DFT results

Cd₅SeTe₄ (space group I-4, #82) was studied in DFT-PBEsol, where its average electron effective mass equals 0.05 m_e.
CaTlSeCl (space group R3m, #160) was studied in AK13, where its harmonic average of the effective mass of holes over crystal directions equals 1.123 m_e.
Within MACE-MPA-0 (machine-learned potential), MnGa₂In₆ (space group P-62m, #189) (remark: doubtful: it relaxed to a cell whose proportions differ from the given one's by over 8%) is found to have an average volume per atom of 23.2 Å^3/atom.
Hf₃TaAs (space group Pm-3m, #221) was studied in vdW-DF (remark: without LO-TO splitting), where its maximum zone-center phonon frequency (no LO-TO splitting) equals 364 cm^-1.
Within DFT-PBEsol, CuCNSe (space group P6₃mc, #186) (remark: without LO-TO splitting) is found to have a maximum zone-center phonon frequency (no LO-TO splitting) of 2184 cm^-1.
RbCu₂AgTeSe (space group Cm, #8) was studied in DFT-PBEsol, where its highest Γ-point phonon frequency of the simulation cell equals 311.6 cm^-1, its formation energy referenced to the P3m1 phases of RbCu₃TeSe and RbAg₃TeSe equals -4.65 meV/atom, its harmonic average of the effective mass of holes over crystal directions equals 0.475 m_e, its shear modulus (VRH average) equals 9.23 GPa, its aggregate Young's modulus Y (VRH) equals 23.27 GPa and its ν_VRH equals 0.261.
Within DFT-PBEsol, MnCoTe (space group F-43m, #216) (uniaxially strained by +1.5% along [111]) is found to have a net spin moment of 1.33 μ_B/atom.
Within RS-DDH+SOC, Sn₃SeS₅ (space group P3m1, #156) (biaxial ε∥ = -0.75%, (0001) plane) is found to have a calculated lowest direct bandgap of 2.076 eV.
LuHfNO₂ (space group I2₁2₁2₁, #24) was studied in DFT-r2SCAN, where its formation energy per atom equals -3.12 eV per atom.
Within r²SCAN0, MgYScHfO₆ (space group R3, #146) is found to have a calculated band gap Eg of 7.49 eV.
Within DFT-HSE06, ScBiS₂ (space group C2/c, #15) is found to have a formation energy per atom of -1.39 eV per atom.
Within DFT-r2SCAN, Ca2Sn3O8 (space group C2/m) (+2% uniaxial strain along [010]) is found to have a lowest zone-center optical phonon frequency (negative if imaginary) of 120.3 cm^-1, a ⟨ε∞⟩ of 3.460 and a long-wavelength refractive index n∞ averaged over polarisation directions of 1.860.
Pd (space group Fm-3m) (-1.6% biaxial strain in the (110) plane) was studied in PET-OMat-S (machine-learned potential), where its average volume per atom equals 15.1 Å^3/atom. Measurements on unstrained Pd (Fm-3m) find a volume of 14.75 Å³/atom (diffraction).
Within DFT-PBEsol, InAl3Sb4 (space group Pmm2) (remark: without LO-TO splitting) is found to have a maximum zone-center phonon frequency (no LO-TO splitting) of 324 cm^-1.
Cd₂HgZnSe₄ (space group R3m, #160) was studied in DFT-PBEsol, where its bulk modulus B equals 54 GPa.
Within DFT-HSE06, RuPdAs (space group P4/nmm, #129) is found to have an average volume per atom of 15.5 Å^3/atom.
Within DFT-r2SCAN, ReFeCo (space group P3m1, #156) is found to have a calculated band gap Eg of 0.00 eV.
Within DFT-r2SCAN, KRbCdZn₂Se₄ (space group Cm, #8) is found to have a mass density of 4.707 g/cm3, a mean nearest-neighbour (NN) spacing of 2.707 angstrom, a cell length a of 16.20 angstrom, a unit cell dimension b of 4.039 angstrom, a c-axis lattice parameter of 7.789 angstrom and a β (conventional cell) of 108.9 degrees.
Within DFT-PBEsol, Ge₂O₃ (space group P2₁/c, #14) (remark: without LO-TO splitting) is found to have a maximum zone-center phonon frequency (no LO-TO splitting) of 674 cm^-1.
KPt2P2 (space group I4/mmm) was studied in rVV10, where its density of states within about 0.2 eV of the Fermi energy equals 0.460 states/eV per atom.
GaB₃N₂Sb₂ (space group Imm2, #44) was studied in r²SCAN+D4, where its density of states within about 0.2 eV of the Fermi energy equals 0.193 states/eV per atom.
Sr₂ZnTe₂F₂ (space group P-4m2, #115) ((100) biaxial strain, ε∥ = +3.6%, ε⊥ = 0) was studied in TM (remark: doubtful: the cell may not be fully relaxed), where its strain-induced change in total energy equals 21.43 meV/atom.
In₂BiSbO₈ (space group Immm, #71) was studied in DFT-PBEsol (remark: without LO-TO splitting), where its maximum zone-center phonon frequency (no LO-TO splitting) equals 697 cm^-1.
B5N3As2 (space group Imm2) was studied in PET-OMAD-S (machine-learned potential), where its average volume per atom equals 8.5 Å^3/atom.
Within DFT-r2SCAN, Au2CaSnS3Te (space group Cm) is found to have an average volume per atom of 26.9 Å^3/atom.
Within mBEEF, Li2CdSnS3Se (space group Cm) is found to have a formation energy per atom of -0.98 eV per atom.
CoGe₂ (space group Cmce, #64) (sheared by +5.4% between the [001] and [100] axes) was studied in r²SCAN+rVV10, where its density of states within about 0.4 eV of the Fermi energy equals 0.395 states/eV per atom, its strain-induced change in total energy equals 9.519 meV/atom and its σ_shear equals 4.041 GPa.
Sr6SiGeO2 (space group Imm2) was studied in DFT-PBEsol, where its bulk modulus B equals 50 GPa.
Within PET-OMAD-S (machine-learned potential), ZnPbPAs (space group R3m, #160) is found to have an average volume per atom of 24.6 Å^3/atom.
Within RS-DDH, NaI₂ (space group C2/m, #12) is found to have a calculated band gap Eg of 3.26 eV.
Within DFT-r2SCAN, TiRu₅ (space group P-62m, #189) is found to have an average volume per atom of 13.8 Å^3/atom.
wurtzite AlN (uniaxially strained by -1% along [0001]) was studied in DFT-r2SCAN, where its cell length a equals 3.111 angstrom, its c-axis lattice parameter equals 4.926 angstrom, its mass density equals 3.297 g/cm3, its mean nearest-neighbour (NN) spacing equals 1.885 angstrom, its minimum first-shell coordination distance d_min of N equals 1.885 angstrom and its longest N–X distance (X = first-shell neighbor) equals 1.891 angstrom. Measurements on unstrained AlN (2H, P63mc) find a density of 3.26 g/cm³. Measurements on unstrained AlN (wurtzite, P63mc) find a = 3.11, c = 4.97 Å.